The (001) face of GaSb (P42/mnm, #136) (film thickness 8.7 Å) was studied in LAK, where its ionization energy equals 4.97 eV. Experimentally, GaSb (F-43m) has an ionisation energy of 4.71 eV (photothreshold). The (100) face of Rb2PdSSe (Cmc21, #36) (film thickness 3.7 Å) was studied in DFT (r2SCAN), where its ionization energy equals 3.04 eV. Within SG4, the (100) surface of InAl2AsSb2 (Imm2) (10.8 Å film) is found to have an ionization energy of 4.87 eV. Within DFT (PBEsol), the (100) face of ordered CdS0.6Te0.4 (Imm2, #44) (film thickness 6.5 Å) is found to have an ionization energy of 5.63 eV. The (110) face of alpha-PbO2-type SnO2 (film thickness 3.7 Å) was studied in r²SCAN+D3(BJ)-ATM, where its ionization energy equals 8.01 eV. As measured, SnO2 (P42/mnm) has an ionisation energy of 8.6 eV. Within hybrid DFT (HSE06), a film, in (010) orientation, of Cr2O3 (slab thickness of about 8 Å) (remark: not the ground state) is found to have an ionization energy of 5.45 eV. Within r²SCAN+D3(BJ), a 2D sheet of Bi2O2BrI (P4mm, #99) (1-layer-thick film) (remark: doubtful) is found to have an ionization energy of 6.72 eV. The (100) face of CsAgCdTe2 (I-4m2, #119) (film thickness 6.8 Å) was studied in DFT (PBEsol), where its ionization energy equals 3.65 eV. Within r²SCAN+D4, a 2D sheet of BiSbSe3 (Pmn21, #31) (2 layers thick) is found to have an ionization energy of 5.36 eV. Within N12, the (110) face of InGaNAs (Pmc21, #26) (film thickness 6.6 Å) is found to have an ionization energy of 4.87 eV. Within hybrid DFT (HSE06), the (001) surface of CaScCuSe3 (P21/m) (16.9 Å film) is found to have an ionization energy of 5.50 eV. Lu substituting for Sc in a sheet of ScI3 (1 in 8) was studied in DFT (PBEsol), where its ionization energy equals 6.19 eV. Within DFT (PBEsol), the (010) face of CdAs2 (P21/c, #14) (film thickness 8.0 Å) is found to have an ionization energy of 4.55 eV. Within hybrid DFT (HSE06), the (001) face of MnO2 (Fd-3m, #227) (film thickness 4.0 Å) (remark: not the ground state) is found to have an ionization energy of 7.04 eV. Within HSE06@PBE, a sheet of Al6Te5Se (remark: doubtful) is found to have an ionization energy of 5.44 eV. The (11-20) face of SrZn2P2 (P-3m1, #164) (film thickness 8.1 Å) was studied in DFT (PBEsol), where its ionization energy equals 3.90 eV. As measured, SrZn2P2 (P-3m1) has an ionisation energy of 5 eV (powder, photoelectron yield spectroscopy). The (010) surface of In2ZrF6 (C2/m) (7.7 Å film) was studied in DFT (r2SCAN), where its ionization energy equals 6.69 eV. Within r²SCAN+rVV10, a 2D sheet of Pb2CdI6 (P-31m, #162) (2 layers thick) is found to have an ionization energy of 6.54 eV. Within DFT (r2SCAN), the (10-11) surface of MgMn2F6 (R-3) (9.2 Å film) is found to have an ionization energy of 6.03 eV. Within DFT (r2SCAN), a 2D sheet of SnZnTe2 (remark: doubtful) is found to have an ionization energy of 5.92 eV. Within hybrid DFT (HSE06), the (100) surface of Cd2SeTe (P4/nmm) (4.2 Å film) is found to have an ionization energy of 5.21 eV. The (11-20) face of Ga3AlPAs3 (P3m1, #156) (film thickness 4.0 Å) was studied in r²SCAN+D4, where its ionization energy equals 5.87 eV. Within DFT (PBEsol), the (100) face of HgTlCl (P4/nmm, #129) (film thickness 6.5 Å) is found to have an ionization energy of 5.42 eV. A 2D sheet of RhTeBr (P21/m, #11) (2 layers thick) was studied in r²SCAN+D3(BJ), where its ionization energy equals 6.10 eV. Within HSE06+D3, a 2D sheet of Zr2Sn3S7Se3 (Cm, #8) (2 layers thick) is found to have an ionization energy of 6.79 eV. Within DFT (r2SCAN), the (010) face of Ti3Pt2NiSi3 (Imm2, #44) (film thickness 12.2 Å) is found to have an ionization energy of 4.44 eV. The (10-10) face of K2Mg2Si2O7 (P-31m, #162) (film thickness 4.4 Å) was studied in DFT (PBEsol), where its ionization energy equals 4.21 eV. Within hybrid DFT (HSE06), the (100) surface of NaCuZrTe3 (Pnma) (14.7 Å film) is found to have an ionization energy of 3.95 eV. A film, in (11-20) orientation, of SrAlSiH (about 8 Å thick, with fluorine in place of the outermost hydrogen) was studied in DFT (r2SCAN), where its ionization energy equals 4.19 eV. Within HLE17, the (001) face of CaSnF6 (Fm-3m, #225) (film thickness 12.7 Å) is found to have an ionization energy of 11.39 eV. Within hybrid DFT (HSE06), the (100) face of KCd2F5 (Immm, #71) (film thickness 8.7 Å) is found to have an ionization energy of 8.03 eV. The (010) face of Sc2Te3 (P21/m, #11) (film thickness 4.1 Å) was studied in MS1, where its ionization energy equals 5.82 eV.